First-principles data

crystal, space group, system, theory, cell volume per atom [Å^3/atom], expt.
Fe₄CoSi₂, "R-3m, no. 166", -, MACE-MPA-0 (machine-learned potential), 11, -
Zr₂SiGeO₈, "I-4m2, no. 119", -, r²SCAN, 11, -
VZrS2Se2, P-3m1, at 3 GPa, rev-vdW-DF2, 20, -
Pd5Au, P4/mmm, -, EAM (force field), 15, -
SnSi₄C₃Ge₂, "Imm2, no. 44", (100) in-plane biaxial strain of -1%, rev-vdW-DF2, 16, -
PbGeBr₄, "P2/m, no. 10", -, r2SCAN+rVV10+SOC, 32, -
Zn₂Si₂P₃Bi, "C2, no. 5", -, PBEsol, 21, -
Sr3Cr2O8, R-3m, +1.5% uniaxial strain along [0001], r²SCAN, 14, unstrained Sr3Cr2O8 (R-3m): volume = 13.89 Å³/atom (diffraction)
TaRh₅, "Cmmm, no. 65", -, SCAN+rVV10, 14, -
L12-ordered AgCu₃, -, -, PBEsol, 13, -
A15 Nb₃Rh, -, -, r²SCAN, 17, volume = 16.73 Å³/atom (diffraction)
Ti₅Al₂C₃ MAX phase, -, (11-20) in-plane biaxial strain of -2%, r²SCAN, 13, -
In4SiO8, C2/m, -, WC, 13, -
MoCrGaC, "P-3m1, no. 164", -, PET-OMat-S (machine-learned potential), 12, -
brookite TiO₂, "Pbca, no. 61", (001) in-plane biaxial strain of +1.5%, Buckingham (force field), 11, unstrained TiO2 (Pbca): volume = 10.72 Å³/atom (diffraction)
NaBrF2, R-3m, -3.6% biaxial strain in the (0001) plane, r²SCAN, 17, -
SrCa₂WN₄, "Pmn2₁, no. 31", -, vdW-DF-cx, 17, SrCa2WN4 (Pbca): volume = 16.82 Å³/atom (diffraction)
Hf₃Co₆B₃Si₂Ge, "Fmm2, no. 42", (001) in-plane biaxial strain of -2.25%, PBEsol, 11, -
HfPtSe4, P1, -, rev-vdW-DF2, 24, -
TiMnFe₂Ir₂Al₂, "P-4m2, no. 115", "P-4m2-type order, 67% pairs of dissimilar atoms", PET-OMat-S (machine-learned potential), 13, -
ordered Mg₀.₅Zn₀.₅O, "P3m1, no. 156", -, r²SCAN, 12, -
AgGe₂P₃, "Imm2, no. 44", -, LDA, 20, -
Mg₄TeSeS₁₀, "P-1, no. 2", under 1 GPa pressure, PET-MAD-S 1.6 (machine-learned potential), 21, -
FeSn₄, "P4/mcc, no. 124", -, HSE03, 22, -